Calculated properties

Q: What does DFT-r2SCAN give for orthorhombic ZrY2O5 [Cmcm]?
A: The static dielectric constant is 12.

Q: What does DFT-HSE06 give for hexagonal Al6Mg2CaO12 [P-6]?
A: The static dielectric constant is 13.

Task: estimate the DFT-r2SCAN result for tetragonal ThAl2SrO6 [I4/mmm].
Answer: static dielectric constant 26

Task: estimate the PBE0 result for ScGa3O6 [Pna21].
Answer: static dielectric constant 15

Q: What does DFT-HSE06 give for Sc2HfO5 [Cmcm]?
A: The static dielectric constant is 12.

Task: estimate the DFT-r2SCAN result for Zr3GeO8 [I-42m].
Answer: static dielectric constant 23

Q: What does DFT-r2SCAN give for trigonal Ca2SrO3 [P-3m1]?
A: The static dielectric constant is 15.

Task: estimate the DFT-HSE06 result for monoclinic MgY2GeO6 [P2_1/c].
Answer: static dielectric constant 16

Q: What does DFT-HSE06 give for orthorhombic Y2WO6 (yttrium oxytungstate) [P2_12_12_1]?
A: The static dielectric constant is 18.

Task: estimate the DFT-r2SCAN result for monoclinic double perovskite HfMgLa2O6.
Answer: static dielectric constant 27

Q: What does DFT-HSE06 give for YHfTaO6 [Pna21]?
A: The static dielectric constant is 23.

Task: estimate the DFT-r2SCAN result for monoclinic lanthanum orthotantalate.
Answer: static dielectric constant 63
Experimentally, it has a static permittivity of 21.2 (monoclinic P21/c, ceramic, 300 K, infrared reflectivity fit).

Q: What does r2SCANh give for Ca2LaSbO6 [P21/c]?
A: The static dielectric constant is 31.

Task: estimate the DFT-r2SCAN result for orthorhombic CaBaCs4H8 [Cmmm].
Answer: static dielectric constant 12

Q: What does DFT-HSE06 give for monoclinic Hf2B2O7 [P2_1/m]?
A: The static dielectric constant is 13.

Q: What does DFT-HSE06 give for monoclinic GaTaO4 (gallium orthotantalate) [C2/m]?
A: The static dielectric constant is 13.

Q: What does DFT-r2SCAN give for monoclinic TaMgCa2O5F [Pc]?
A: The static dielectric constant is 15.

Q: What does DFT-r2SCAN give for tetragonal Sn2BeSi2O7 [P-42_1m]?
A: The static dielectric constant is 17.

Q: What does r2SCAN+U give for rhombohedral Mo2Ra3O9 [R-3c]?
A: The static dielectric constant is 16.